First-principles data

formula	space group	case	measured	functional	remark	volume per atom [Å^3/atom]
AlScN2	P4/mmm	-2.4% biaxial strain in the (001) plane	-	hybrid DFT (HSE06)	-	9.7
Ag2Au3	I4/mmm	-	-	PET-OMAD-S (machine-learned potential)	-	16.8
ZnH4O2Br2	C2/m	-	ZnH4O2Br2 (Immm): volume = 15.95 Å³/atom (diffraction)	SevenNet-0 (machine-learned potential)	doubtful: it relaxed to a cell whose proportions differ from the given one's by over 8%	15.3
LaIrAs	I41md	-	-	PET-MAD-S 1.6 (machine-learned potential)	-	22.1
PtY2Te	R-3m	-	-	DFT (PBEsol)	-	26.1
Zn3PI3	Pm	-	-	DFT (PBEsol)	-	28.9
In2S	Cmcm	-1.5% biaxial strain in the (001) plane	-	r²SCAN+D4+SOC	-	23.6
NiFe2Nb	P4/mmm	at 2.5 GPa	-	DFT (PBEsol)	-	11.9
Be4Te3S	Pm	-	-	MACE-MPA-0+D3(BJ) (machine-learned potential)	-	21.2
SnPb3STe3	R3m	+1% uniaxial strain along [0001]	-	DFT (r2SCAN)	-	32.3
AgPS	Pnma	-	-	DFT (r2SCAN)	-	20.7
TiMo2Te6	R-3	-	-	DFT (LDA)	-	24.6
WVS4	Amm2	-	-	rVV10	-	18.4
SnHfS2Se2	P-3m1	-1.5% biaxial strain in the (0001) plane	-	r²SCAN+D3(BJ)	-	23.4
ZrHfSe3Te	P3m1	-1% biaxial strain in the (0001) plane	-	optPBE-vdW	-	27.4
Co2AsPO8	P-1	-	-	rVV10	-	10.2